DFT results

1. In2SeS in P3m1, sheet, 3 layers: HSE06@PBE calculated smallest direct gap 1.575 eV
2. (100) Bi2Se3 surface in #62, 5.8 Å thick: r²SCAN+rVV10 calculated smallest direct gap 1.498 eV [experiment: bulk Bi2Se3 (tetradymite, R-3m): band gap 0.27 eV (298 K)]
3. CGa2S in #160: HSE calculated smallest direct gap 2.097 eV
4. ordered Mg0.5Cd0.5Te in #122: PBE0@PBE calculated smallest direct gap 3.010 eV
5. (010) Al3AsP2 surface in #44, 11.8 Å thick: r²SCAN calculated smallest direct gap 2.001 eV
6. ordered WS1.5Se0.5 in #6, two-dimensional (2D) nanosheet, 2-layer stack: vdW-DF-C09 calculated smallest direct gap 1.631 eV
7. CrSi2 in P6422: GGA-PBEsol calculated smallest direct gap 0.527 eV [experiment: smallest direct gap 0.67 eV (optical absorption)]
8. chalcostibite CuS2Sb: HSE calculated smallest direct gap 1.713 eV [experiment: smallest direct gap 1.6 eV (300 K, optical absorption)]
9. InGa2PSb2 in P3m1, (11-20) surface, 4.3 Å film: PBE+D3(BJ) calculated smallest direct gap 1.577 eV
10. MgO in Fm-3m, (001) surface, 10.5 Å film: HSE03 calculated smallest direct gap 4.733 eV [experiment: bulk MgO (magnesia, Fm-3m): band gap 7.8 eV]
11. GaIn2P3 in #156: PBE0@PBE calculated smallest direct gap 2.011 eV
12. rutile O2Ti: r²SCAN calculated smallest direct gap 2.211 eV [experiment: smallest direct gap 3.2 eV (rutile)]
13. (111) cubic Ag2O surface, 10.9 Å thick: HSE calculated smallest direct gap 1.451 eV [experiment: bulk Ag2O (Pn-3m): band gap 1.4 eV (direct, approximate)]
14. β-InSe, two-dimensional (2D) nanosheet, 2-layer stack: HSEsol calculated smallest direct gap 1.828 eV [experiment: InSe (P63/mmc): band gap 1.34 eV (as the energy of the lowest free exciton, at 17 K, by optical absorption, on a single crystal)]
15. AlCu2InO4 in P-3m1, (11-20) surface, 6.2 Å film: HSE calculated smallest direct gap 1.692 eV
16. (010) HfO4Sn surface in #65, 6.8 Å thick: DFT-LDA calculated smallest direct gap 2.517 eV
17. orthorhombic H2Sr: optB88-vdW calculated smallest direct gap 4.010 eV
18. CaCdH4O4 in #10, two-dimensional (2D) nanosheet, 3-layer stack: revPBE+D3(BJ) calculated smallest direct gap 2.991 eV
19. CuPt-ordered InGaP2 in R3m: DFT-LDA calculated smallest direct gap 0.374 eV [experiment: band gap 1.85 eV (CuPt-ordered, 298 K, ordered alloy, smallest gap observed)]
20. HfGeO4 in I-4m2: GGA-PBE calculated smallest direct gap 3.112 eV
21. (010) AlBNP surface in #8, 7.7 Å thick: DFT-LDA calculated smallest direct gap 0.466 eV
22. (001) CuInNa2P2 surface in #115, 7.1 Å thick: GGA-PBE calculated smallest direct gap 0.150 eV
23. (001) ClIn surface in #63, 11.3 Å thick: GGA-PBEsol calculated smallest direct gap 1.847 eV
24. (11-20) wurtzite BeSe surface, 3.7 Å thick: GGA-PBE calculated smallest direct gap 3.826 eV [experiment: bulk BeSe (zincblende, F-43m): smallest direct gap 5.5 eV (direct gap at zone centre)]